ordered Ta₀.₅Nb₀.₅W₂.₅Mo₀.₅ [R3m] by DFT-r2SCAN (remark: doubtful) → density of states within about 0.2 eV of the Fermi level 0.359 states/eV per atom
Sc₃C₂I [P3̄m1] by DFT-PBE → volume 17 Å³ per atom
TaMoCuAl5 [P4/mmm], -3% biaxial strain in the (001) plane by SevenNet-0 (machine-learned potential) → energy relative to the unstrained cell 19.11 meV/atom, mean in-plane stress, positive in tension -7.285 GPa
MnGeTe₂ [Pmmm] by DFT-PBEsol → density 6.589 g/cm³, mean distance to the nearest neighbour 2.877 Å, lattice constant a 4.088 Å, lattice constant b 4.101 Å, lattice constant c 5.755 Å, mean distance from the Te site to its 6 nearest neighbours 2.889 Å
W₃S₄Se₂, isolated sheet by DFT-PBEsol (remark: doubtful) → ionization energy 5.3 eV
Li2ZnO4 [I41/amd] by RPBE → density of states within about 0.4 eV of the Fermi level 1.216 states/eV per atom
ordered Mg₀.₇₅Zn₀.₂₅O [Pmm2], under biaxial strain of +0.75% in the (010) plane by DFT-PBEsol → lowest optical phonon at the zone centre (negative if imaginary) 92.47 cm⁻¹, mean electronic relative permittivity 3.406, long-wavelength refractive index (mean over directions) 1.845
ThCr2Si2-type KNi₂Se₂, under an applied pressure of 4.5 GPa by DFT-r2SCAN → volume 18 Å³ per atom; vs measured: KNi2Se2 (I4/mmm) at ambient pressure: volume 20.49 Å³/atom (300 K, diffraction)